DFT results

* Bh CoPt, at 6 GPa: vdW-DF-C09 density of electronic states g(E) within roughly 0.2 eV on either side of the Fermi level 0.973 states/eV per atom, average vF 3.693 10⁵ m/s, spin polarization P close to the Fermi level -63.72 %, largest on-site spin moment 1.828 Bohr magnetons [measured: CoPt (P4/mmm): ordered moment = 1.7 μB (for Co, on a powder)]
* SiGe₃S₈ (C2): SevenNet-l3i5 (machine-learned potential) lowest q = 0 optical phonon frequency ν_opt (minus sign if imaginary) 34.93 cm-1
* BaPbZr2O6 (Pmm2): DFT (PBEsol) compression modulus 145 GPa
* EuGe2-type calcium disilicide (P3̄m1): revPBE calculated VBM–CBM gap 0.0 eV [measured: CaSi2 (3-layer polytype, R-3m): band gap = 0 eV (metallic, no gap)]
* IrCu2Ti (F-43m): DFT (PBE) E_f -0.3 eV per atom
* Ga₈SnGeO₁₆ (P1̄): GFN1-xTB (tight binding) polycrystalline shear modulus in the Voigt-Reuss-Hill approximation 49.54 GPa, Young's modulus E in the Hill approximation 129.1 GPa, ν (Hill average) 0.302, polycrystalline P-wave velocity 5.605 km/s, polycrystalline transverse sound velocity 2.982 km/s, θD^el 439.2 K
* NaMn₂F₆ (P321): DFT (r2SCAN) magnetic moment 1.0 μ_B/atom
* Mn₄Sb₂O₉ (Pbam): DFT (r2SCAN) magnetic moment 1.1 μ_B/atom
* HfTi₆N₇ (I4/mmm), +1% biaxial strain in the (001) plane: GFN1-xTB (tight binding) energy relative to the unstrained structure 2.875 meV atom⁻¹, mean in-plane normal stress in the tension-positive convention 4.093 GPa
* Cu₄SnP₁₀ (R3m): DFT (PBEsol) E_f -0.2 eV per atom
* Pb2ZrRuO6 (I4mm): DFT (PBEsol) mass per unit volume 8.873 g/cm³, average nearest-neighbour interatomic distance 2.110 Å, a 5.711 Å, unit-cell edge length c 8.064 Å, average Ru-site bond length (6 nearest neighbors) 1.964 Å
* Zn2SSe (P3m1): PBEsol+D3(BJ)+SOC calculated VBM–CBM gap 1.3 eV
* silica (Pna2₁), +3% biaxial strain in the (001) plane: DFT (PBE) energy relative to the unstrained structure 4.278 meV atom⁻¹, mean in-plane normal stress in the tension-positive convention 1.589 GPa
* NaPdVF6 (P31c): PBE+U cell volume per atom 13 A^3/atom
* SiGe (P3m1), +3.6% biaxial strain in the (0001) plane, other dimensions held: Tersoff (force field) energy relative to the unstrained structure 34.69 meV atom⁻¹, mean in-plane normal stress in the tension-positive convention 6.711 GPa
* Zn7S5Se2 (I-4m2): Stillinger-Weber (force field) elastic stiffness constant C44 31.62 GPa, ν (Hill average) 0.345, polycrystalline P-wave velocity 5.193 km/s, polycrystalline transverse sound velocity 2.523 km/s, θD^el 307.2 K
* Na₃ZnCl₅ (I4/mcm): DFT (PBE) (remark: doubtful: it includes the strain energy of another functional's geometry) E_f -1.5 eV per atom
* magnesium orthotitanate (Fd3̄m), on the lattice of Mg2SiO4: PBEsol+D3(BJ) calculated lowest direct band-gap energy E_dir 4.913 eV
* Ga₃P₂Sb (P3m1), -3% biaxial strain in the (0001) plane, other dimensions held: DFT (PBEsol) density of electronic states g(E) within roughly 0.2 eV on either side of the Fermi level 0.096 states/eV per atom, energy relative to the unstrained structure 24.21 meV atom⁻¹, mean in-plane normal stress in the tension-positive convention -5.763 GPa
* Sc₂AlBiO₆ (R3), +1% biaxial strain in the (0001) plane: DFT (PBEsol) cell volume per atom 12 A^3/atom
* TiGeSi2O8 (P3m1): PBE0 calculated lowest direct band-gap energy E_dir 7.042 eV
* BaCaSn₂O₆ (I4̄2m): DFT (PBE) calculated lowest direct band-gap energy E_dir 1.630 eV
* B2 TiRh: DFT (r2SCAN) (remark: doubtful: the cell is unstable against strain in DFT) elastic stiffness constant C11 148.1 GPa, elastic stiffness constant C12 233.3 GPa, elastic stiffness constant C44 60.21 GPa
* Ta₃NbS₁₀ (P4mm): MACE-MPA-0 (machine-learned potential) (remark: without LO-TO splitting) highest phonon wavenumber at q = 0 (without LO–TO splitting) 490 cm-1